DFT results

Calculations on tetragonal Ta2Tl in I4/mmm, #139 with PBEsol yield a volume of 19 A^3/atom.
Calculations on K2CdThTe3S in Pm with PBEsol yield a volume of 35 A^3/atom.
With WC, we obtain for Na2GaAlO4 in I-4 a volume of 13 A^3/atom.
Calculations on orthorhombic Li2Ga in Cmcm, #63 (uniaxial strain ∥ [010]: +1%) with PET-MAD-S 1.6 (machine-learned potential) yield a volume of 15 A^3/atom. When unstrained Li2Ga (Cmcm) is measured, the volume is 15.83 Å³/atom (diffraction).
With r2SCAN, we obtain for monoclinic ordered Cs1.5Rb0.5PdTe2 in C2, #5 (external pressure of 2 GPa) a volume of 35 A^3/atom.
With rev-vdW-DF2, we obtain for orthorhombic AuSn2 in Pnnm, #58 a volume of 26 A^3/atom. In the lab, AuSn2 (Pbca) shows a volume of 23.72 Å³/atom (diffraction).
With r²SCAN+rVV10, we obtain for orthorhombic Mn2GeSe4 in Cmmm, #65 (remark: not the ground state) a volume of 21 A^3/atom. Experiment gives Mn2GeSe4 (Pnma) a volume of 23.35 Å³/atom (diffraction).
Calculations on tetragonal ordered AlP0.25Sb0.75 in I-42m, #121 with LDA yield a volume of 26 A^3/atom.
Calculations on cubic Cs2NaLuI6 in Fm-3m, #225 with N12 yield a volume of 45 A^3/atom.
Calculations on trigonal ordered Mg0.25Cd0.5Hg0.25S in P3m1, #156 with PBEsol yield a volume of 24 A^3/atom.
With PBEsol, we obtain for orthorhombic Al2Rh in Pmmm, #47 a volume of 14 A^3/atom.
With r2SCAN, we obtain for Hf4NiGe in I422 a volume of 19 A^3/atom.
With MACE-MPA-0 (machine-learned potential), we obtain for TlCd2BO3BrCl in R3 a volume of 27 A^3/atom.
Calculations on tetragonal TaIr in P4/mmm, #123 (uniaxial strain ∥ [100]: +1.5%) with mBEEF yield a volume of 15 A^3/atom. Experimentally, unstrained TaIr (Pmma) has a volume of 15.47 Å³/atom (diffraction).
With HSE06, we obtain for monoclinic ordered LiTlS0.5Te1.5 in C2, #5 (-0.5% (001) biaxial strain) a volume of 31 A^3/atom.
With PET-OMAD-S (machine-learned potential), we obtain for rhombohedral Pb4GeCSn2 in R3m, #160 a volume of 31 A^3/atom.
With r²SCAN+D3(BJ), we obtain for KBC in P63/mmc a volume of 11 A^3/atom.
Calculations on chalcopyrite silver aluminum sulfide with PBEsol yield a volume of 21 A^3/atom. Measurements on it find a volume of 20.80 Å³/atom (diffraction).
With PET-MAD-S 1.6+D3(BJ) (machine-learned potential), we obtain for tetragonal Rb5AuI4 in I4/mmm, #139 a volume of 47 A^3/atom.
With LDA, we obtain for trigonal Zr6CN5 in P-31m, #162 a volume of 12 A^3/atom.
With r2SCAN, we obtain for ZrCuIn in F-43m a volume of 20 A^3/atom.
Calculations on cubic PdAg in Fd-3m, #227 with BEEF-vdW yield a volume of 17 A^3/atom.
With vdW-DF3-opt1, we obtain for tetragonal Ru2Pd4NiPtGe4 in I-42m, #121 a volume of 15 A^3/atom.
Calculations on trigonal Ti2V in P-3m1, #164 with rev-vdW-DF2 yield a volume of 16 A^3/atom.
Calculations on monoclinic Ag2CdSiSe3Te in Cm, #8 with r²SCAN-L yield a volume of 27 A^3/atom.
With PBEsol, we obtain for trigonal LaZr3Al8 in P3m1, #156 a volume of 19 A^3/atom.
With HSE06, we obtain for KLaSi2O6 in Fm-3m a volume of 10 A^3/atom.
Calculations on orthorhombic YWO4 in Cmmm, #65 with BEEF-vdW yield a volume of 13 A^3/atom.
Calculations on orthorhombic MoPd3 in Pmm2, #25 with EAM (force field) yield a volume of 16 A^3/atom.
Calculations on HfZrTiS6 in P3m1 (-0.75% uniaxial strain along [11-20]) with PET-OMat-S+D3(BJ) (machine-learned potential) yield a volume of 20 A^3/atom.
With r2SCAN, we obtain for tetragonal WPtAl in P4/nmm, #129 a volume of 15 A^3/atom.
With r²SCAN+D4, we obtain for Ga5AlP6 in P3m1 a volume of 20 A^3/atom.